At the DFT-LDA level, GeSiO4 (Pc, #7) shows a lattice constant a of 4.974 Å, a unit-cell parameter b of 5.034 Å and a length of lattice vector c of 8.528 Å.
In experiments on Ta2O5 (phase not stated), the formation enthalpy is -2100 kJ/mol, or -3.1 eV/atom (298 K). According to GGA-PBE, Ta2O5 (tantala) (Pmmn, #59) (remark: doubtful: it includes the strain energy of another functional's geometry) has a formation energy of -2.85 eV per atom.
According to LAK, a sheet of In4TeSe2S (Pm) (1 layer) (remark: doubtful) has an ionization potential of 6.14 eV.
At the GGA-PBE level, the (001) surface plane of ScBN2 (C2/m, #12) (4.9 Å thick film) shows a surface energy of 0.37 J m⁻².
According to r²SCAN+rVV10, the (100) surface plane of LiFeP (P4/nmm, #129) (9.1 Å thick film) (remark: doubtful) has a work function Φ of 4.36 eV.
According to MACE-MPA-0 (machine-learned potential), the (100) surface plane of VTiO4 (Cmmm, #65) (6.5 Å thick film) has a surface energy of 0.21 J m⁻².
At the rSCAN level, GaAl5P3As3 (P1, #1) shows a calculated widest DOS gap near the Fermi level EF of 1.761 eV and a calculated E_LUMO − E_HOMO of 1.761 eV.
At the GGA-PBEsol level, LaLuCO (R3m) shows a lattice constant a of 3.552 Å and a length of lattice vector c of 17.60 Å.
According to GGA-PBEsol, the neutral point defect v_Ru in RuRhAgAl (F-43m, #216) (32-atom host supercell, chemical potentials taken from the elemental phases) (remark: doubtful: it includes the strain energy of another functional's geometry) has a ΔEf of -0.41 eV.
At the r²SCAN level, the (100) surface of Sc3InN4 (I4/mmm) (9.0 Å film) shows an EA of 2.44 eV.
At the MACE-MPA-0+D3(BJ) (machine-learned potential) level, InAl3O6 (R3) shows a cell volume per atom of 9.5 Å³/atom.
At the HSE level, the (10-10) surface of wurtzite AlP (P63mc) (6.7 Å film) shows an ionization potential of 6.24 eV.
According to DFT-LDA, the (11-20) surface of ZrSiC2 (R3m) (6.6 Å film) has an EA of 3.19 eV.
At the SevenNet-0 (machine-learned potential) level, the (11-20) surface plane of B2NP (R3m, #160) (4.3 Å thick film) shows a surface energy of 0.48 J m⁻².
According to GGA-PBE, the neutral point defect Nb_i in NbP (niobium phosphide) (I41md, #109) (36-atom supercell) has a calculated E_LUMO − E_HOMO of 0.000 eV.
According to GGA-PBE, the (100) surface plane of Au4N3F3 (C2, #5) (17.9 Å thick film) has an ionization potential of 5.96 eV.
At the PBE+D3(BJ) level, HfTiAs2Br2 (Pm, #6) (remark: without LO-TO splitting) shows an ω_max(Γ) of 292 1/cm.
At the DFT-LDA level, Sc3Al2InN6 (C2/m) shows a calculated VBM–CBM gap of 1.21 eV.
According to Stillinger-Weber (force field), Zn3STe2 (Cm, #8) has a cell volume per atom of 25.5 Å³/atom.
According to GGA-PBEsol, a neutral S vacancy in Sn2SSe (R-3m) (32-atom cell) has a calculated E_LUMO − E_HOMO of 0.000 eV.
At the DFT-LDA level, Al6PAs5 (Cm) shows a lattice constant a of 20.60 Å, a unit-cell parameter b of 3.969 Å and a length of lattice vector c of 6.875 Å.
In the lab, NiAs2 (Pnnm) shows a = 4.758, b = 5.795, c = 3.544 Å (on the paper's own axes). At the r²SCAN level, β-nickel diarsenide shows a unit-cell parameter b of 5.771 Å.
When bulk MgO (rock-salt, Fm-3m) is measured, the band gap is 7.8 eV (approximate). At the HSE06@PBE level, the (001) surface plane of MgO (magnesia) (12.5 Å thick film) shows a calculated direct gap Eg,dir of 5.256 eV.
At the GFN1-xTB (tight binding) level, SnSiGe2 (Pm, #6) shows a cell volume per atom of 25.4 Å³/atom.